Calculated properties

compound	space group	system	method	remark	result	expt.
TaBiSe4	Cmmm	-	PBE	-	cell volume per atom 29 Å3/atom	-
ScTeCl	-	2D sheet	LDA	-	E_vac − E_VBM 7.0 eV	-
HfZr5N6	C2/m	-	PET-OMAD-S (machine-learned potential)	-	G_Hill 137.6 GPa; VRH Young's modulus 347.8 GPa; ν (Hill average) 0.264; polycrystalline longitudinal elastic wave velocity vl 7.106 km/s; polycrystalline transverse sound velocity 4.024 km/s; θD from the mean sound velocity 586.8 K	-
WMo3S4Se4	P3m1	+3% uniaxial strain along [11-20]	HSE06@PBE	-	calculated minimum direct energy gap 1.471 eV	-
Fe3MnCa6O12	C2	-	PBE+U	-	ΔHf -2.6 eV per atom	-
CoNiZnSn	P4mm	+2.4% biaxial strain in the (001) plane	PET-OMat-S (machine-learned potential)	-	elastic strain energy 7.825 meV per atom; mean biaxial stress (tension positive) 3.906 GPa	-
NiRuFe2	P2/m	same cell size and shape as Fe2CoNi	PBEsol	doubtful	near-EF spin polarization 3.73 %	-
WNb	I4_1/amd	-	PBEsol	doubtful: it includes the strain energy of another functional's geometry	energy per atom referenced to the Cmmm atomic arrangement 0.329 meV per atom	-
Cr4Sr3BaO12	P1	-	PBE+U	-	cell volume per atom 12 Å3/atom	-
AlGaSb2	Cm	ε_[100] = +3.6%, uniaxial	PBE	-	hole eff. mass (directional harmonic avg.) 0.097 m0	-
AlScLa2O6	P4/mmm	pressurized to 3 GPa	WC	-	calculated band-gap energy 2.8 eV	-
Ga7P4As3	R3	-	PET-MAD-S 1.6 (machine-learned potential)	-	lowest q = 0 optical phonon frequency ν_opt (minus sign if imaginary) 87.31 cm-1	-
1T-PtSe2	P-3m1	on the lattice of PtS2	r2SCAN+D3(BJ)	-	calculated band-gap energy 0.0 eV	PtSe2 (1T, P-3m1): band gap = 0.62 eV (film, bilayer, scanning tunneling spectroscopy)
W2NbC3	P6_3/mmc	-	r²SCAN	-	ρ_calc 11.08 g/cm^3; mean nearest-neighbour distance 2.100 Å; a 3.637 Å; c 12.99 Å	-
WTa	P2/m	ε_[100] = +0.5%, uniaxial	PBEsol	-	DOS near EF (about ±0.2 eV) 0.738 states/eV per atom; elastic strain energy 0.236 meV per atom; uniaxial stress (tension positive) 1.010 GPa	-
Rb4VS4	P-43m	-1% biaxial strain in the (110) plane	MACE-MPA-0 (machine-learned potential)	-	cell volume per atom 32 Å3/atom	-
Ge2Si3	C2/m	(001)-plane biaxial strain: -2%	PET-MAD-S 1.6 (machine-learned potential)	-	cell volume per atom 21 Å3/atom	-
PbCdH3F3	Pmmm	-	PBE	-	DOS near EF (about ±0.2 eV) 0.175 states/eV per atom	-
ZnCdO2	Cm	+1% strain along the [010] axis, no transverse cell relaxation	PBE	-	mean nearest-neighbour distance 2.057 Å; shortest bond length from O to its first coordination sphere 1.990 Å; distance from oxygen to the furthest atom in its first coordination sphere 2.232 Å	-
NaSbOSe	R3m	-	PBEsol	-	ΔHf -0.9 eV per atom	-
Sb2SSeTe	R3m	(0001)-plane biaxial strain: +1.5%	PBE+D3(BJ)	-	lowest q = 0 optical phonon frequency ν_opt (minus sign if imaginary) 47.49 cm-1	-
hcp Co	P63/mmc	-	PBEsol	-	net spin moment 1.6 μB per atom	saturation moment per atom = 1.7 μB (bulk)
Si4C3Ge	Pmm2	-	MS2	-	DOS near EF (about ±0.2 eV) 0.108 states/eV per atom	-
AuCu3-type Pt3Lu	-	-	PBEsol	-	cell volume per atom 16 Å3/atom	volume = 16.33 Å³/atom (diffraction)
alpha-NaBH4	F-43m	-	GW (G0W0 from PBEsol)	-	calculated minimum direct energy gap 9.637 eV	-
Cd2STe	R3m	-	PBE	-	cell volume per atom 31 Å3/atom	-
ZnS	P6_3mc	pressure: 12 GPa, input structure: P63mc	PBEsol	-	calculated minimum direct energy gap 2.651 eV	ZnS (4H, P63mc) at ambient pressure: band gap = 3.85 eV
ScLuY2O6	P-6m2	-	SevenNet-l3i5 (machine-learned potential)	-	K0 146 GPa	-
antifluorite Li2Se	-	(110)-plane biaxial strain: +1.5%	GW (G0W0 from PBE)	-	calculated minimum direct energy gap 4.797 eV	-
B2NP	Pmm2	at 0.5 GPa	HSE06@PBE	-	calculated minimum direct energy gap 2.274 eV	-
Cd2SeTe	P3m1	pressurized to 2 GPa	HSE06@PBE	-	calculated minimum direct energy gap 1.060 eV	-
Zn2Hg2CdS5	Imm2	-	PBEsol	-	ΔHf -0.6 eV per atom	-